DFT results

- Y3BSe2 (Fddd): r²SCAN V/N 23 Å3/atom
- YAgSnS3 (Pnma): r²SCAN V/N 24 Å3/atom
- Ca3CoRhO6 (C2/c): r²SCAN+U V/N 12 Å3/atom
- rhombohedral Mn₂Ti₃SnP₆O₂₄ (R3): r²SCAN+U V/N 13 Å3/atom
- monoclinic silver nitrite (AgNO₂) (C2): r²SCAN+rVV10 V/N 13 Å3/atom [lab value: AgNO2 (Imm2): volume 14.10 Å³/atom (diffraction)]
- hexagonal GaAuNb₄C₂ (P-6m2): r²SCAN V/N 15 Å3/atom
- rhombohedral Bi₂In₁₅Ba₂ (R-3m): r²SCAN V/N 29 Å3/atom
- Ca2AuZn3 (Fmmm): r²SCAN V/N 22 Å3/atom
- tetragonal Fe₂CaSi₂B (P4/mmm): r²SCAN V/N 14 Å3/atom
- tetragonal RhCoSi (P4/nmm): r²SCAN V/N 12 Å3/atom
- C13H18BrClO3 (P21): r²SCAN+rVV10 V/N 9 Å3/atom
- monoclinic CrNaRb₂O₄ (P2₁): r²SCAN+U V/N 17 Å3/atom